First-principles data

TiPdGe in Pnma, pressurized to 5 GPa | PET-OMat-S (machine-learned potential) | volume per atom 15.3 Å³/atom; vs measured: TiPdGe (P-62m) at ambient pressure: volume = 15.52 Å³/atom (293 K, diffraction)
Ta<sub>5</sub>C<sub>3</sub>P<sub>2</sub> in R-3m | hybrid DFT (HSE06) | volume per atom 12.8 Å³/atom
In<sub>2</sub>Ga<sub>5</sub>PSb<sub>6</sub> in R3m | DFT (r2SCAN) | volume per atom 29.4 Å³/atom
W<sub>5</sub>P<sub>4</sub> in I4/m | DFT-PBEsol | volume per atom 15.5 Å³/atom
Y<sub>5</sub>Si<sub>2</sub>O<sub>12</sub> in C2/m | BEEF-vdW | volume per atom 12.5 Å³/atom
cubic KMnCl<sub>3</sub>, -2% biaxial strain parallel to (111) | r2SCAN+rVV10 | volume per atom 23.9 Å³/atom
MgRuO<sub>4</sub> in I4<sub>1</sub>/amd | hybrid DFT (HSE06) | volume per atom 12.2 Å³/atom
Hg<sub>2</sub>SeTe in P-4m2 | Stillinger-Weber (force field) | volume per atom 30.8 Å³/atom
SrAgAs in P-6m2 | PET-MAD-S 1.6 (machine-learned potential) | volume per atom 25.2 Å³/atom; vs measured: SrAgAs (P63/mmc): volume = 24.55 Å³/atom (diffraction)
AlCu<sub>5</sub> in P2/m | DFT-PBEsol | volume per atom 11.8 Å³/atom
AuBe5-type UNi<sub>5</sub> | MACE-MPA-0 (machine-learned potential) | volume per atom 13.0 Å³/atom
Sc<sub>4</sub>AsSe<sub>3</sub> in Cmmm, [010] axis strained uniaxially by +3% | DFT (r2SCAN) | volume per atom 21.0 Å³/atom
Ta2Re in I4/mmm | hybrid DFT (HSE06) | volume per atom 16.7 Å³/atom
W2N in P-31m | MACE-MPA-0 (machine-learned potential) | volume per atom 12.5 Å³/atom
AgZrPd2 in P63/mmc | DFT (r2SCAN) | volume per atom 17.9 Å³/atom
BeAg2SnSe4 in I-42m, under biaxial strain of +2% in the (001) plane | DFT-PBEsol | volume per atom 24.2 Å³/atom